Calculated properties

[r2SCANh] AgMg2GaS4 in I-42m, tetragonal: magnetic moment = 0.00 μB/atom
[HSE06 hybrid DFT] TlGaSe2-type TlInS2: decomposition energy ΔE_d (compound minus competing phases) = -34 meV atom⁻¹
[r2SCAN meta-GGA] BaGe6N8 in Imm2, orthorhombic: formation energy per atom = -0.20 eV atom⁻¹
[r2SCAN meta-GGA] Ti4NiCd4 in I4/mmm, tetragonal: largest atomic magnetic moment = 1.16 μB, net magnetization = 0.48 T, spin polarization ratio at the Fermi energy (absolute value) = 13 %, energy change from FM to the most stable non-FM ordering = 5 meV per magnetic atom
[r2SCAN+U] TlV15F48 in P-1, triclinic (remark: the magnetic order is undecided): magnetic moment = 0.47 μB/atom
[r2SCAN+rVV10] LiAuIn2 in Fm-3m, cubic: atomic volume = 19.1 Å3/atom
[r2SCAN meta-GGA] LiAlB8 in Pmn21, orthorhombic, (011) facet: surface energy = 2.07 J/m²
[r2SCAN meta-GGA] Lu2Al47B98 in P6/m, hexagonal: magnetic moment = 0.00 μB/atom
[optB88-vdW] MoSi7Se8S7Cl in P1 (remark: the magnetic order is undecided): magnetic moment = 0.12 μB/atom
[r2SCAN meta-GGA] K3Na9BiNb3O16 in R3m, neutral O vacancy, O-rich: E_form = 2.41 eV
[r2SCAN meta-GGA] La2Y2O4TeF2 in I4/mmm, tetragonal: formation energy per atom = -3.75 eV atom⁻¹
[r2SCAN meta-GGA] ordered CaCd0.75Zn0.25Hf2O6 in Pm, monoclinic: formation energy per atom = -3.22 eV atom⁻¹
[r2SCAN meta-GGA] Ni27Cu5Ge31B2 in Pm, monoclinic: formation energy per atom = -0.15 eV atom⁻¹
[r2SCAN meta-GGA] Nd6C5O6 in P-1, triclinic: formation energy per atom = -2.15 eV atom⁻¹
[r2SCAN meta-GGA] Y2SiO5 in P21/c, monoclinic: atomic volume = 12.5 Å3/atom; vs measured: Y2SiO5 (C2/c): volume = 13.83 Å³/atom (diffraction)
[HSE06 hybrid DFT] Cu2HgSiO4 in Pmn21, orthorhombic: calculated energy gap = 0.41 eV
[r2SCAN meta-GGA] Co3FeNbTe4 in Cm, monoclinic: calculated energy gap = 0.00 eV
[r2SCAN+rVV10] Sc4Si3Te in Cmcm, orthorhombic: modulus of elasticity in shear = 56 GPa, modulus of elasticity in tension = 133 GPa
[r2SCAN meta-GGA] Ti2Co in I4/mmm, tetragonal, (110) facet: surface energy = 2.15 J/m²
[HSE06 hybrid DFT] ordered Cs0.5Na0.5Se in Pmc21, orthorhombic: calculated energy gap = 2.04 eV
[r2SCAN+rVV10] ordered NaIn0.4Ga0.6O2 in I-4, tetragonal: atomic volume = 13.5 Å3/atom
[HSE06+D3] Bi2S3 in R-3m, rhombohedral: calculated E_g (direct) = 1.11 eV, bandgap calculated with spin–orbit coupling (SOC) = 0.40 eV, theoretical density = 6.90 g cm⁻³, decomposition energy ΔE_d (compound minus competing phases) = 49 meV atom⁻¹; vs measured: Bi2S3 (Pnma): smallest direct gap = 1.7 eV (electrodeposited film); Bi2S3 (orthorhombic, Pnma): band gap = 1.3 eV, density = 6.78 g/cm³ (298 K)
[r2SCAN meta-GGA] LuIn3 in Pm-3m: atomic volume = 23.7 Å3/atom; vs measured: volume = 23.59 Å³/atom (diffraction)
[r2SCAN+rVV10] In3SbSe3 in Pnma, orthorhombic, (211) facet (remark: may be polar): surface energy = 0.58 J/m²
[r2SCAN+rVV10] CuInTeS in I212121, orthorhombic: modulus of elasticity in shear = 23 GPa, modulus of elasticity in tension = 61 GPa
[r2SCAN+rVV10] NdSiTe in P4/nmm, tetragonal: theoretical density = 6.28 g cm⁻³, decomposition energy ΔE_d (compound minus competing phases) = 297 meV atom⁻¹, N(E_F) = 0.61 per eV per atom
[r2SCAN meta-GGA] Nd3Si6N11 in P4bm, tetragonal: theoretical density = 5.08 g cm⁻³, decomposition energy ΔE_d (compound minus competing phases) = -48 meV atom⁻¹
[r2SCAN+rVV10] Ba3GeO in Pnma: theoretical density = 5.46 g cm⁻³, decomposition energy ΔE_d (compound minus competing phases) = -34 meV atom⁻¹, cohesive energy = 4.28 eV atom⁻¹
[r2SCAN meta-GGA] Hf8PdZn2Tl2 in I4/mmm, tetragonal: theoretical density = 12.68 g cm⁻³, decomposition energy ΔE_d (compound minus competing phases) = 36 meV atom⁻¹, cohesive energy = 4.96 eV atom⁻¹, N(E_F) = 0.60 per eV per atom
[r2SCAN meta-GGA] BiScO3 in Pca21, orthorhombic: atomic volume = 13.6 Å3/atom; vs measured: BiScO3 (C2): volume = 13.73 Å³/atom (diffraction)
[r2SCAN meta-GGA] AgIn5Hf2(BO3)8 in P-1, triclinic, neutral O monovacancy: vacancy-induced change in total magnetic moment = 0.00 μB
[r2SCAN+rVV10] Bi2In7Se12 in R-3m, rhombohedral: formation energy per atom = -0.56 eV atom⁻¹